{"formula": "Ti2V2AlC3", "sg": "P63/mmc", "case": "(10-10) surface", "xc": "r2SCAN meta-GGA", "work function Φ [eV]": 4.30}
{"formula": "Ca9 In3 O2", "sg": "P3̄m1, #164", "case": "(101̄0) slab", "xc": "r2SCAN meta-GGA", "work function Φ [eV]": 2.77}
{"formula": "Hf2 N1 Zn1", "sg": "P6₃/mmc, #194", "case": "(101̄1) slab", "xc": "r2SCAN meta-GGA", "work function Φ [eV]": 3.76}
{"formula": "tetragonal dimolybdenum boride", "sg": "I4/mcm, #140", "case": "(103) slab", "xc": "r2SCAN meta-GGA", "work function Φ [eV]": 4.36}
{"formula": "O1 Ti1 V3", "sg": "P4/nmm, #129", "case": "(001) slab", "xc": "r2SCAN meta-GGA", "work function Φ [eV]": 3.81}
{"formula": "CaCo4", "sg": "I4/mmm", "case": "(105) surface", "xc": "r2SCAN meta-GGA", "work function Φ [eV]": 3.55}
{"formula": "Hf2 Ni1", "sg": "I4/mcm, #140", "case": "(332) slab, no spin", "xc": "r2SCAN meta-GGA", "work function Φ [eV]": 3.98}
{"formula": "CoRu3Ga4", "sg": "Im-3m", "case": "(211) surface", "xc": "r2SCAN meta-GGA", "work function Φ [eV]": 4.65}
{"formula": "Ba5 Sn3", "sg": "I4/mcm, #140", "case": "(001) slab", "xc": "r2SCAN meta-GGA", "work function Φ [eV]": 3.16}
{"formula": "Cu11 Ge1 S15 Zn3", "sg": "P31m, #157", "case": "(101̄0) slab", "xc": "r2SCAN meta-GGA", "work function Φ [eV]": 5.46}
{"formula": "Al1 Cu3", "sg": "P6₃/mmc, #194", "case": "(202̄1) slab", "xc": "r2SCAN meta-GGA", "work function Φ [eV]": 4.76}
{"formula": "C4 Nb3", "sg": "Pm3̄m, #221", "case": "(211) slab", "xc": "r2SCAN meta-GGA", "work function Φ [eV]": 3.40}
{"formula": "niobium diselenide", "sg": "P6₃/mmc, #194", "case": "(0001) slab", "experiment": "NbSe2 (P63/mmc): work function 5.9 eV", "xc": "GGA-PBEsol", "work function Φ [eV]": 5.62}
{"formula": "C10 Mo4 Sc4 Ta1 Ti1", "sg": "R3̄m, #166", "case": "(011̄8) slab", "xc": "r2SCAN meta-GGA", "work function Φ [eV]": 4.17}
{"formula": "C4 K3 S1", "sg": "P3̄m1, #164", "case": "(0001) slab", "xc": "r2SCAN+rVV10", "work function Φ [eV]": 2.72}
{"formula": "tricopper arsenide", "sg": "I4̄3d, #220", "case": "(100) slab", "xc": "r2SCAN meta-GGA", "work function Φ [eV]": 4.85}
{"formula": "Sr4Re6O19", "sg": "Pn-3", "case": "(100) surface", "xc": "r2SCAN meta-GGA", "work function Φ [eV]": 4.03}
{"formula": "Be3 Mn1", "sg": "P6₃/mmc, #194", "case": "(112̄0) slab", "xc": "r2SCAN meta-GGA", "work function Φ [eV]": 4.63}
{"formula": "N1 S1 Sc2", "sg": "P6₃/mmc, #194", "case": "(101̄2) slab", "xc": "r2SCAN meta-GGA", "work function Φ [eV]": 3.18}
{"formula": "B1 Ni6 Si2", "sg": "P6̄2m, #189", "case": "(101̄0) slab, no spin", "xc": "r2SCAN meta-GGA", "work function Φ [eV]": 5.02}
{"formula": "Al1 Ta3 W2", "sg": "P4/mmm, #123", "case": "(103) slab", "xc": "r2SCAN meta-GGA", "work function Φ [eV]": 4.81}
{"formula": "Al2 B4 Li1 N1", "sg": "R3̄m, #166", "case": "(0001) slab", "xc": "r2SCAN meta-GGA", "work function Φ [eV]": 1.30}
{"formula": "Mo2TcGe", "sg": "P42/mmc", "case": "(211) surface", "xc": "GGA-PBEsol", "work function Φ [eV]": 4.40}
{"formula": "HgTe3", "sg": "Im-3m", "case": "(211) surface", "xc": "r2SCAN+rVV10", "work function Φ [eV]": 4.77}